DFT results

According to GLLB-SC, ZnSiN₂ [R-3m] (+5.4% shear, axes [0001] and [11-20]) has a calculated smallest direct gap of 3.786 eV.
At the optB88-vdW level, 2H-WSSe [P63mc] (-2% biaxial strain in the (0001) plane) shows a calculated smallest direct gap of 1.871 eV. In experiments on WSSe (alloy, P63/mmc), the optical gap is 1.77 eV (1 layer, micro-photoluminescence peak).
According to DFT-PBEsol, Pb2HfTiO6 [P4/mmm] has a calculated smallest direct gap of 1.614 eV.
At the DFT-PBE level, Zr₃HfS₈ [P-4m2] shows a calculated smallest direct gap of 0.803 eV.
According to DFT-PBE, Sc2InAlN4 [C2/m] (+2.25% shear strain between [010] and [100]) has a calculated smallest direct gap of 1.842 eV.
At the HSE06@PBE level, CdSiO₃ [R32] (constrained to the ZnSiO₃ lattice) shows a calculated smallest direct gap of 4.842 eV. In experiments on unstrained CdSiO3 (P21/c), the band gap is 5.1 eV (powder, 10 K, synchrotron UV-VUV luminescence excitation edge).
According to HSE06@PBE, SnHfSiO6 [P2] (+1.5% uniaxial strain along [010]) has a calculated smallest direct gap of 5.340 eV.
According to revTPSS, HfTiZr2O8 [I-42m] (+1.5% biaxial strain in the (110) plane) has a calculated smallest direct gap of 3.684 eV.
At the DFT-PBE level, SnSSe [P6₃mc] shows a calculated smallest direct gap of 0.919 eV.
At the HSE06@PBE level, B5N2P3 [Imm2] (+1% biaxial strain in the (010) plane) shows a calculated smallest direct gap of 1.627 eV.
At the DFT-PBE level, V₄Li₂O₁₁ [C2/m] shows a calculated smallest direct gap of 1.473 eV.
At the HSE06@PBE level, GaB₅N₆ [P-62m] (-0.8% (11-20) biaxial strain) shows a calculated smallest direct gap of 5.269 eV.
At the PBE+D3 level, Ga₄TeSe₂S [P3m1] shows a calculated smallest direct gap of 0.335 eV.
At the DFT-r2SCAN level, YLuO₂F₂ [R3m] shows a calculated smallest direct gap of 5.649 eV.
According to HSE03, alpha-GeTe [R3m] (+2% (0001) biaxial strain) has a calculated smallest direct gap of 0.618 eV.
At the HSE06@PBE level, Bi2Sb2SeTe5 [Cm] (+1.5% uniaxial strain along [010]) shows a calculated smallest direct gap of 0.207 eV.
At the PBE+D3(BJ) level, Bi₂Sb₂Se₃Te₃ [R3m] (-3% (0001) biaxial strain, out-of-plane dimension fixed) shows a calculated smallest direct gap of 0.231 eV.
According to WC, MgZnO2 [R-3m] (-0.75% biaxial strain in the (0001) plane) has a calculated smallest direct gap of 2.720 eV. Experimentally, MgZnO2 (alloy, P63mc) has a band gap of 4.5 eV (film).
At the LAK level, Li4H3O3I [P21/m] (on the lattice of Li4H3O3Br) shows a calculated smallest direct gap of 5.103 eV.
At the DFT-PBEsol level, BiCs₃SbBr₉ [P3m1] (uniaxial [1-100] strain of +2.4%) shows a calculated smallest direct gap of 2.257 eV.
At the HSE06@PBE level, SnZrSrPbO₆ [P4/mmm] shows a calculated smallest direct gap of 4.022 eV.
According to DFT-PBEsol, ZnCdTe₂ [P-4m2] (+2.4% (110) biaxial strain) has a calculated smallest direct gap of 0.648 eV.
At the DFT-PBE level, Al₃Ga₃In₂N₈ [Cm] shows a calculated smallest direct gap of 1.282 eV.
According to DFT-r2SCAN, Sn₂PbBaO₆ [P4/mmm] (uniaxial [001] strain of +1%) has a calculated smallest direct gap of 2.525 eV.
According to DFT-PBEsol, RbKFBr [Pmmm] has a calculated smallest direct gap of 4.459 eV.
According to HSE06@PBE, Al₃Ga₂InN₆ [Cm] has a calculated smallest direct gap of 3.168 eV.
At the DFT-PBE level, InLiCs₂Cl₆ [P4/mmm] shows a calculated smallest direct gap of 1.314 eV.
At the DFT-PBE level, Li₂O [Pn-3m] shows a calculated smallest direct gap of 3.256 eV.
According to GFN1-xTB (tight binding), 3C-GeC (-0.75% (110) biaxial strain) has a calculated smallest direct gap of 3.125 eV.
At the GLLB-SC level, Zr2Br5Cl3 [P1] shows a calculated smallest direct gap of 4.771 eV.
According to GW (G0W0 from PBE), perovskite-type NbRbO₃ [Amm2] has a calculated smallest direct gap of 4.344 eV.
At the DFT-PBE level, monoclinic GaInO₃ shows a calculated smallest direct gap of 1.231 eV. Measurements on it find a band gap of 3.3 eV (β-Ga2O3 type, approximate).